DFT results

1. monoclinic Rb₂SrP₂O₇ (#15): r2SCAN pressure shift rate of the highest-frequency vibrational mode 8.8 cm-1/GPa, mode gamma of the highest-energy phonon 0.35, lowest mode Grüneisen constant from 50 cm-1 upwards -0.03, B_0 46 GPa
2. kagome Fe₃Sn₂: r2SCAN pressure shift rate of the highest-frequency vibrational mode 4.2 cm-1/GPa, mode gamma of the highest-energy phonon 1.31, B_0 82 GPa
3. monoclinic Zn₂MoO₄(SeO₃) (#4): r2SCAN pressure shift rate of the highest-frequency vibrational mode 2.1 cm-1/GPa, mode gamma of the highest-energy phonon 0.10, lowest mode Grüneisen constant from 50 cm-1 upwards -1.4, B_0 43 GPa
4. hexagonal ErPdTl (#189): r2SCAN pressure shift rate of the highest-frequency vibrational mode 2.7 cm-1/GPa, mode gamma of the highest-energy phonon 1.80, lowest mode Grüneisen constant from 50 cm-1 upwards 1.3, B_0 94 GPa
5. orthorhombic Ti₃Sn: r2SCAN pressure shift rate of the highest-frequency vibrational mode 4.4 cm-1/GPa, mode gamma of the highest-energy phonon 1.86, lowest mode Grüneisen constant from 50 cm-1 upwards 0.5, B_0 109 GPa
6. α-AgSbS₂ (#15): r2SCAN pressure shift rate of the highest-frequency vibrational mode -0.9 cm-1/GPa, mode gamma of the highest-energy phonon -0.07, lowest mode Grüneisen constant from 50 cm-1 upwards -0.36, B_0 23 GPa
7. tetragonal Mn3Ge (I4/mmm): r2SCAN pressure shift rate of the highest-frequency vibrational mode 4.1 cm-1/GPa, mode gamma of the highest-energy phonon 1.76, lowest mode Grüneisen constant from 50 cm-1 upwards 1.11, B_0 120 GPa [expt.: Mn3Ge (hexagonal, P63/mmc): bulk modulus = 66 GPa (resonant ultrasound spectroscopy)]
8. hexagonal Hf₃Cu₄Si₂ (#189): r2SCAN pressure shift rate of the highest-frequency vibrational mode 3.6 cm-1/GPa, mode gamma of the highest-energy phonon 1.51, lowest mode Grüneisen constant from 50 cm-1 upwards 1.44, B_0 160 GPa
9. In6WO12 (R-3): r2SCAN pressure shift rate of the highest-frequency vibrational mode 4.3 cm-1/GPa, mode gamma of the highest-energy phonon 0.92, lowest mode Grüneisen constant from 50 cm-1 upwards 0.39, B_0 174 GPa
10. monoclinic Mn₃In₂F₈ (#12): r2SCAN+U+rVV10 pressure shift rate of the highest-frequency vibrational mode 4.5 cm-1/GPa, mode gamma of the highest-energy phonon 0.19, lowest mode Grüneisen constant from 50 cm-1 upwards -1.0, B_0 17 GPa
11. black P (Cmce): r2SCAN+rVV10 pressure shift rate of the highest-frequency vibrational mode 3.2 cm-1/GPa, mode gamma of the highest-energy phonon 0.16, lowest mode Grüneisen constant from 50 cm-1 upwards -1.7, B_0 25 GPa [expt.: bulk modulus = 30.4 GPa (black, 298 K, isothermal)]
12. Gd2BiO2 (I4/mmm): r2SCAN pressure shift rate of the highest-frequency vibrational mode 6.3 cm-1/GPa, mode gamma of the highest-energy phonon 0.88, lowest mode Grüneisen constant from 50 cm-1 upwards 0.7, B_0 71 GPa